- cubic ScMg2Ag [No. 225]: r2SCAN meta-GGA surface energy of the lowest termination of the easiest face 0.85 J/m², work function of the lowest termination of the easiest face 3.37 eV
- triclinic PdGa7Al8Sb16 [No. 1]: DFT (PBEsol) density 4.98 g/cm³, energy above competing phases 77 meV/atom, states at Fermi level 0.30 per eV per atom
- (130) orthorhombic Hf4GaN2 surface [No. 63]: r2SCAN meta-GGA (remark: on (130), next to Ga and Hf) energy of H2's fragments side by side in r2SCAN -1.86 eV
- monoclinic AgHgSe [No. 12]: r2SCAN meta-GGA volume 25.9 Å³/atom
- tetragonal Zr3Ga [No. 86]: r2SCAN meta-GGA bulk modulus 103 GPa
- (010) orthorhombic ordered In0.5Al0.5N surface [No. 26]: DD-RSH-CAM, as a correction to r2SCAN electron affinity by DD-RSH-CAM 3.17 eV, ionisation energy by DD-RSH-CAM at the most stable face 6.12 eV
- (001) monoclinic Fe6Ga2Al surface [No. 12], slab: large: RPBE adsorption energy of H by RPBE -0.19 eV, adsorption energy of CH3 by RPBE 0.82 eV, adsorption energy of H less that of CH3 by RPBE -1.01 eV
- orthorhombic La4Zn3O9 [No. 62]: r2SCAN meta-GGA volume 13.9 Å³/atom
- monoclinic Ti2VO4 [No. 12]: r2SCAN+U volume 11.6 Å³/atom
- triclinic ordered Zr1.75Ti0.25MoO12P2 [No. 1]: HSE06 hybrid DFT calculated band gap 4.57 eV
- SrAg8Al4 [I4/mmm]: r2SCAN meta-GGA density 7.12 g/cm³, cohesive energy 3.08 eV/atom, states at Fermi level 0.293 per eV per atom
- langasite-type La3Ga5SnO14: r2SCAN meta-GGA volume 13.3 Å³/atom; vs observed: volume = 13.19 Å³/atom (diffraction)
- (100) orthorhombic Sc2Co5B4 surface [No. 55]: r2SCAN meta-GGA surface energy 2.23 J/m2
- (10-11) rhombohedral Ta4C3 surface [No. 160]: r2SCAN meta-GGA surface energy 2.70 J/m2
- (110) monoclinic CaAu11Al surface [No. 12]: RPBE adsorption energy of H by RPBE -0.06 eV, adsorption energy of O by RPBE 1.16 eV, adsorption energy of H less that of O by RPBE -1.22 eV
- Ba2CuO2Br [R-3m]: HSE06 hybrid DFT calculated least direct gap 3.83 eV, calculated band gap with spin-orbit coupling 3.81 eV
- (110) orthorhombic BaHgGeTe4 surface [No. 40]: r2SCAN meta-GGA ionization energy 5.35 eV
- (10-10) hexagonal BaPd5 surface [No. 191]: r2SCAN meta-GGA adsorption energy of H by r2SCAN -0.60 eV, adsorption energy of O by r2SCAN 0.04 eV, adsorption energy of H less that of O by r2SCAN -0.63 eV
- rhombohedral Ba2Mg(BO3)2 [No. 166]: derived from HSE06, and from the study of self-trapping (r2SCAN, with the carrier's self-interaction removed) calculated band gap less the depth of the self-trapped hole's level 5.05 eV
- monoclinic Bi2OF4 [No. 15]: r2SCAN meta-GGA density 8.61 g/cm³, energy above competing phases 0 meV/atom, cohesive energy 3.90 eV/atom
- monoclinic KPrMo2O8 [No. 15]: the study of doping limits (r2SCAN, against HSE06's band edges) n-type doping limit below the conduction-band bottom 0.16 eV
- brown phase BaNd2CuO5: r2SCAN meta-GGA formation energy -2.86 eV/atom
- Bi2TeS2 [R3m]: HSE06+D3 formation energy -0.35 eV/atom
- monoclinic Cs2Mn2C12O12·2H2O [No. 14]: HSE06 hybrid DFT calculated least direct gap 3.70 eV
- (001) tetragonal niobyl phosphate surface: r2SCAN meta-GGA ionization energy 9.14 eV
- tetragonal ZrGa [No. 141]: r2SCAN meta-GGA density 6.96 g/cm³, energy above competing phases -53 meV/atom, cohesive energy 4.99 eV/atom, states at Fermi level 0.47 per eV per atom
- rhombohedral LaGe3 [No. 166]: r2SCAN+rVV10 bulk modulus 73 GPa
- Zr3Bi [I-4], (110) surface: the study of adsorption in BEEF-vdW (on RPBE's structures) spread of the adsorption energy of H over BEEF-vdW's ensemble 0.06 eV
- tetragonal GdRhIn5 [No. 123]: r2SCAN meta-GGA largest atomic moment 7.19 μB, magnetisation 0.00 T, size of the spin polarisation at Fermi level 0.00 %, lead of parallel spins over the best other order -26 meV per magnetic atom
- (101) tetragonal Ba2LuAuO4 surface [No. 123]: r2SCAN meta-GGA surface energy 0.80 J/m2
- Nb7Zn6 [R-3m], (20-25) surface: r2SCAN meta-GGA work function 4.15 eV
- SrCu2GeS4 [P3221], (01-12) surface: r2SCAN+rVV10 ionization energy 5.30 eV